First-principles data

Calculations on antiperovskite PdCu3N with r²SCAN yield a formation energy per atom of 0.0 eV per atom. Calculations on tetragonal Al1 Li1 Se2 (space group I-42d) with r²SCAN yield a crystal density of 3.44 g/cc, a ΔE vs. competing phases of -101 meV/atom and a cohesive energy Ec of 3.82 eV per atom. Calculations on monoclinic F1 Nb1 O3 Sn1 (space group Cc) with r2SCAN+rVV10 yield a crystal density of 5.44 g/cc, a ΔE vs. competing phases of 20 meV/atom and a cohesive energy Ec of 5.82 eV per atom. With r²SCAN, we obtain for TaNbSe2Cl2 (space group P3m1) a largest principal effective mass of holes of 1.89 m₀, a vertical energy spacing from the valence band edge to the next band below of 0.66 eV, a smallest vertical gap to the next band up among states near the conduction band edge of 0.44 eV, a smallest energy separation to the next band among states near the valence band maximum of 0.22 eV and a r2SCAN hole effective mass averaged in the layer plane of 0.97 m₀. Calculations on Na3Y2Rh9O18 (space group C2/m) with r²SCAN yield a magnetization M of 0.0 μB/atom. Calculations on orthorhombic Cl1 H1 Si1 (space group Pnma) with r2SCAN+rVV10 yield a mean atomic volume of 20 Å^3/atom. Calculations on tetragonal Hg1 K2 O2 (space group I4/mmm) with r²SCAN yield a mean atomic volume of 21 Å^3/atom. As measured, Hg1 K2 O2 (I4/mmm) has a volume of 21.47 Å³/atom (diffraction). With r2SCAN+D4, we obtain for NbHS2 (space group P63/mmc) a formation energy per atom of -1.0 eV per atom. With isotropic Eliashberg theory in PBEsol, we obtain for perovskite Sc3AlN an isotropic Eliashberg Tc of 0.0 K. With HSE06, we obtain for monoclinic Br1 Cl1 Si1 (space group P2_1/m) a theoretical minimum direct band gap of 2.78 eV. With r²SCAN, we obtain for monoclinic Ba1 N6 (space group C2/m) a crystal density of 3.01 g/cc, a ΔE vs. competing phases of 82 meV/atom and a cohesive energy Ec of 4.61 eV per atom. In the lab, Ba1 N6 (P21/m) shows a density of 3.22 g/cm³. Calculations on monoclinic NaSbS2 with HSE06 yield a theoretical minimum direct band gap of 1.58 eV. In experiments on NaSbS2 (alloy, Fm-3m), the smallest direct gap is 2.0 eV (film, optical absorption). Calculations on defect chalcopyrite ZnAl2Se4 (temperature: 300, bands: hse06, carriers: holes, doping: 19) with r2SCAN's bands fitted to HSE06's (with spin-orbit coupling) yield an input bandgap (HSE06+SOC) of 3.17 eV. With r²SCAN, we obtain for TlPd2Se3 (space group P-3m1) a magnetization M of 0.0 μB/atom. Calculations on tetragonal In1 Y2 Zn2 (space group P4/mbm) (wavelength: 300, thickness: 10) with PBE yield a C* (CIE L*C*h) of 2, a solar absorptivity of a planar surface of 40 %, a light transmittance τv for a 10-nm-thick layer of 29 % and a spectral bandwidth of optical hyperbolicity of 0.00 eV. Calculations on HfOsBe2 (space group Amm2) with r²SCAN yield a mean atomic volume of 12 Å^3/atom. Calculations on tetragonal Fe1 Ir3 (space group P4/mmm) with r2SCAN, from the Fermi surface yield an average Drude plasma frequency of 5.43 eV. With PBEsol, at 300 K with vibrations, we obtain for ThU3B8 (space group P6/mmm) a mean atomic volume at T = 300 K from the PBEsol functional with lattice vibrations of 11.41 Å^3/atom. With phonons alone in r2SCAN, at 300 K, we obtain for tetragonal Ca1 H4 Y1 (space group P4/mmm) a r2SCAN electron mean free path at 300 K of 6.8 nm. Calculations on hexagonal Mo1 S1 Se1 (space group P6_3mc) with HSE06+D3 yield a mean atomic volume of 18 Å^3/atom. Calculations on tetragonal ordered NbPtGa0.5Al0.5 (space group P-4m2) with HSE06 yield a formation energy per atom of -0.8 eV per atom. With r2SCAN+rVV10, we obtain for orthorhombic Ca1 Cl2 I1 Rb1 (space group Cmcm) a mean atomic volume of 33 Å^3/atom. Calculations on orthorhombic Ba1 Cr1 Te2 (space group Cmcm) with r2SCAN+rVV10 yield a theoretical bandgap of 0.9 eV. With r²SCAN, we obtain for tetragonal Be1 Mg1 Se2 (space group I-42d) a largest principal effective mass of holes of 0.92 m₀, a hole density-of-states effective mass of 1.32 m₀, a vertical energy spacing from the valence band edge to the next band below of 0.07 eV and a smallest energy separation to the next band among states near the valence band maximum of 0.00 eV. Calculations on CsCl-type LuHg with isotropic Eliashberg theory in PBEsol yield an isotropic Eliashberg Tc of 0.2 K. Calculations on cubic Pt1 Ra1 (space group Pm-3m) with PBE yield a formation energy per atom of -0.5 eV per atom. With optB86b-vdW, we obtain for CdZnSe2 (space group R3m) a mean atomic volume of 26 Å^3/atom. With r²SCAN, we obtain for iridarsenite (IrAs2) a theoretical bandgap of 0.9 eV. In experiments on it, the optical gap is 1.0 eV (arsenopyrite type, powder, 298 K, approximate value, diffuse reflectance). With r2SCAN+rVV10 with independent particles and G0W0's gap, we obtain for tetragonal In2 Mg1 P4 Sn1 (space group I-4) (gap: G0W0, wavelength: 589, thickness: 500) an independent-particle electronic dielectric constant of 8.47. With r²SCAN, we obtain for hexagonal Ni3 Pt3 Ti1 Zr1 (space group P6_3/mmc) a formation energy per atom of -0.7 eV per atom. Calculations on tetragonal Cl1 Cs1 F1 I1 (space group P4mm) with r²SCAN yield a mean atomic volume of 35 Å^3/atom. Calculations on orthorhombic Al1 P1 S4 (space group P222) with r2SCAN+rVV10 yield a crystal density of 2.04 g/cc, a ΔE vs. competing phases of 23 meV/atom and a cohesive energy Ec of 3.93 eV per atom.